Simulation summary

Sn₄S₅Se₃ in Cm, -0.5% biaxial strain in the (001) plane by PBE0@PBE → calculated smallest direct gap 1.883 eV; vs experiment: unstrained SnS1.25Se0.75 (alloy, P-3m1): optical gap = 1.71 eV (300 K, piezoreflectance)
rock-salt cesium bromide, -4.5% biaxial strain in the (001) plane by DFT (PBE) → calculated smallest direct gap 4.411 eV; vs experiment: unstrained CsBr (Pm-3m): band gap = 7.18 eV
hexagonal lanthanum chloride in P6₃/m by DFT (PBEsol) → calculated smallest direct gap 4.054 eV; vs experiment: optical gap = 6.53 eV (10 K, luminescence excitation spectrum)
MgZn₄O₅ in R3̄m, -1.5% biaxial strain in the (0001) plane, other dimensions held by DFT (LDA) → calculated smallest direct gap 1.428 eV; vs experiment: Zn0.8Mg0.2O (alloy, Fm-3m): smallest direct gap = 4.73 eV (film, abstract says band gap)